Crystal, Space group, Case, Method, Remark, Result, measured
lead (Pb), Im-3m, -, PET-OMAD-S (machine-learned potential), -, cell volume per atom 29.9 Å^3/atom, Pb (Fm-3m): volume 30.33 Å³/atom (diffraction)
lithium indium oxide (LiInO2), R-3m, -, LDA, -, heat of formation -2.05 eV atom⁻¹, -
InGa3O6, Cm, -3% uniaxial strain along [001], GGA-PBE, -, strain energy per atom 3.888 meV/atom; axial stress under uniaxial loading (tensile positive) -3.512 GPa, -
Ga2Al2N3Sb, Pm, -, PET-MAD-S 1.6 (machine-learned potential), -, cell volume per atom 14.7 Å^3/atom, -
SnSSe, -, ultrathin sheet, GGA-PBE, doubtful, CBM depth below vacuum 5.43 eV, -
Fe5Co3PtNi, Amm2, biaxially strained by -2% in the (001) plane, GGA-PBEsol, -, longest Fe bond length in the first coordination shell 2.627 Å; lattice strain Δd/d0 of the (001) planes 3.072 %, -
PdNi2, P-3m1, -, SevenNet-l3i5 (machine-learned potential), -, "second-order elastic constant C44 54.02 GPa; Poisson's ratio νH in the Hill approximation 0.336; vL (polycrystal) 5.153 km/s; speed of sound (shear waves, polycrystal) 2.563 km/s; elastic Debye temperature θD 367.3 K", -
CaFe2P2, I4/mmm, -, GGA-PBEsol, -, heat of formation -0.96 eV atom⁻¹, -
Ti2N2O, Cmc21, -1% biaxial strain in the (100) plane, GGA-PBEsol, -, strain energy per atom 1.339 meV/atom; average of the two in-plane principal stresses (tension taken as positive) -1.134 GPa, -
RuIrCo, Imm2, -, GGA-PBE, -, heat of formation 0.02 eV atom⁻¹, -
GaAl2P3, P3m1, -, r²SCAN, -, calculated band-gap energy 1.87 eV, -
Sr2TiSnO6, P4/mmm, using the Ba2TiSnO6 cell parameters, PBEsol+U, -, average electron effective mass 0.31 m_0, -